First-principles data

When C4Hf11N16Sc9 [C2/m, No. 12] is calculated with r²SCAN, the bulk modulus is 245 GPa.
When B14Hf6Li2Na [R-3m, No. 166] is calculated with r²SCAN, the net moment is 0.00 μB/atom.
When the (10-1) face of O3Ti2 [C2/c, No. 15] (on: cation, u: Ti 0.7) is calculated with r2SCAN+U with 0.7 eV on Ti, the adsorption energy of H2O on a metal or metalloid ion is -1.08 eV.
We ran r²SCAN on the (301) face of GaKO4Ti [I-4, No. 82] and found that its surface energy is 0.84 J/m2.
We ran r2SCAN+U on NiO8Re2 [P-3m1, No. 164] (element: Li) and found that its capacity on filling it with Li is 94 mAh/g.
When Co14LiO32RuSr8 [Pm, No. 6] is calculated with r2SCAN+U, the bulk modulus is 158 GPa.
When ordered Hf0.75Zr0.25O2 [P-42m, No. 111] is calculated with r²SCAN, the electronic permittivity is 4.82, the lowest optical vibration at Γ is 74 cm⁻¹ and the highest vibration at Γ, with the longitudinal shift is 730 cm⁻¹.
When IrPtSn2 [P-3m1] is calculated with optB86b-vdW, the theoretical band gap is 0.00 eV.
We ran r²SCAN on the (103) face of Ir3LiO6 [Pnnm, No. 58] and found that its surface energy is 1.54 J/m2.
We ran RPBE on the (0001) surface of Ta6Au5C4 [R-3m] (remark: on (0001), next to Au) and found that its barrier to splitting gaseous H2O in RPBE is 1.85 eV, its transition-state energy for splitting H2O in RPBE is 1.85 eV and its energy of H2O's fragments side by side in RPBE is 1.56 eV.
We ran r²SCAN on Cu2S5Sr2Th [C2/m, No. 12] and found that its energy of formation is -1.77 eV/atom.
When Ga2O12Se3 [R-3, No. 148] is calculated with r2SCAN+rVV10, the mean electron mass is 0.52 m_e.
We ran r2SCAN+rVV10 on La3Dy3Cu2Si2S14 [P3] and found that its density is 5.06 g/cm³ and its energy above competing phases is 16 meV/atom.
We ran HSE06 on As2Cu3ReSe2 [Cmm2, No. 35] and found that its theoretical least direct gap is 1.21 eV and its theoretical band gap with spin-orbit coupling is 0.49 eV.
When Na3Mo4O12 [R-3] is calculated with r2SCAN+U, the volume is 14.3 Å³/atom.
We ran a search for hops corrected in HSE06 (with a learned potential, which alone relaxed some or all structures) on Al10Gd12Mg3O48Si6 [R-3, No. 148] (ion: Cu, by: interstitial, directions: 1) and found that its migration barrier for interstitial Cu along the easiest path, by HSE06 is 3.93 eV.
We ran r2SCAN+rVV10 on TaW [Cmmm] and found that its net moment is 0.00 μB/atom.
When KO12Pb5Sc [Cm, No. 8] is calculated with r2SCAN+rVV10, the bulk modulus is 68 GPa.
When C6Nb7 [R-3m, No. 166] is calculated with r²SCAN, the net moment is 0.00 μB/atom.
We ran an estimate of Ce³⁺'s light (PBEsol ΔSCF and a learned potential's force constants) on Al4BaLa4Li10O20Si [Cm, No. 8] and found that its estimated Stokes shift of Ce³⁺ is 0.21 eV and its estimated width of each of Ce³⁺'s two emission bands at 300 K is 189 meV.
We ran r²SCAN on C12CuN16Ti32 [R32, No. 155] (spin-restricted) and found that its volume is 10.4 Å³/atom.
We ran HSE06 on GdH6NaRb2 [Fm-3m, No. 225] (remark: the magnetic order is undecided) and found that its net moment is 0.00 μB/atom.
When ordered SrSmGa0.75Al0.25O4 [Cm, No. 8] is calculated with r2SCAN, over all directions, the mean electron mass is 0.68 m_e.
When La2MoO6 [I41/acd, No. 142] is calculated with r²SCAN, the net moment is 0.00 μB/atom.
When Cd2I3 [P-3m1, No. 164] is calculated with r2SCAN+rVV10, the net moment is 0.00 μB/atom.
We ran RPBE on the (001) face of Au6Mg2Pd17Ti3 [P-1, No. 2] (remark: on (001), O next to Au and Pd, H to Pd) and found that its energy of H2O's fragments side by side in RPBE is 1.28 eV.
We ran r²SCAN on CMoOsRe [P3m1, No. 156] and found that its volume is 12.4 Å³/atom.
We ran r2SCAN+rVV10 on ordered Na0.5Li0.5AlTe2 [I-42m, No. 121] and found that its energy of formation is -0.76 eV/atom.
We ran r²SCAN on Ca12NaSbSn4Te18 [Cm, No. 8] and found that its shear modulus is 23 GPa and its Young's modulus is 58 GPa.
We ran r²SCAN on NaO3Tc [P21/m, No. 11] and found that its largest atomic moment is 0.38 μB, its magnetisation is 0.00 T, its size of the spin polarisation at Fermi level is 0.00 % and its lead of parallel spins over the best other order is -11 meV per magnetic atom.
When Al4CuFe3 [P4/mmm, No. 123] is calculated with r²SCAN (remark: the magnetic order is undecided), the net moment is 0.30 μB/atom.
We ran r²SCAN on the (211) face of CuGeLiSe4Sr [I-4, No. 82] and found that its surface energy is 0.44 J/m2.